BaSi2B2O8 (Pnma): calculated and measured properties

### Volume
| source | value | notes |
|---|---|---|
| DFT (r2SCAN) | 11.67 Å³/atom | calculated |
| lab | 11.57 Å³/atom | diffraction |